8H-silicon carbide, (0001) plane strained biaxially by +1.5%, remaining dimensions unchanged by PBE+D2 -> calculated smallest direct gap 2.873 eV [observed: unstrained SiC (3C, F-43m): smallest direct gap = 5.8 eV (X5v-X1c critical point transition, assigned with band calculation, reflectivity)]
rhombohedral indium phosphide (space group No. 166) by GFN1-xTB (tight binding) -> volume 28 Å³/atom [observed: InP (F-43m): volume = 25.41 Å³/atom (diffraction)]
cubic TaCu (space group No. 221), relaxed from P4/mmm by DFT-r2SCAN -> formation energy 0.2 eV/atom
monoclinic VMo₃C₂ (space group No. 7) by DFT (LDA) (remark: doubtful: it includes the strain energy of another functional's geometry) -> formation energy -0.3 eV/atom
ScGaN2 (space group P-4m2), +4.5% uniaxial strain along [100] by DFT-PBE -> hole mass (harmonic mean over directions) 1.396 m_e
K2SbNbO6 (space group Pmm2), -2% biaxial strain in the (100) plane by DFT-PBEsol -> volume 12 Å³/atom
cubic Ba₂RuTaO₆ (space group No. 225) by DFT-PBEsol -> formation energy -2.6 eV/atom
CrNbCN (space group P4/mmm) by MACE-MPA-0 (machine-learned potential) (remark: not the ground state) -> volume 10 Å³/atom
oldhamite (calcium sulfide), (111) biaxial strain, ε = +2.4% by PET-OMat-S (machine-learned potential) -> volume 24 Å³/atom [observed: unstrained CaS (Fm-3m): volume = 23.03 Å³/atom (diffraction)]
trigonal MoReS₃Se (space group No. 156), (0001) biaxial strain, ε = +1.5% by PBE+D3(BJ) -> density of states within about 0.2 eV of the Fermi level 0.477 states/eV per atom, energy relative to the unstrained cell 4.348 meV/atom, mean in-plane stress, positive in tension 2.617 GPa
Ga5AlP5As (space group Cm) by vdW-DF2 (remark: doubtful: it includes the strain energy of another functional's geometry) -> formation energy -0.2 eV/atom
orthorhombic cesium niobate (space group No. 38) by GW (G₀W₀@PBEsol) -> calculated band gap 5.9 eV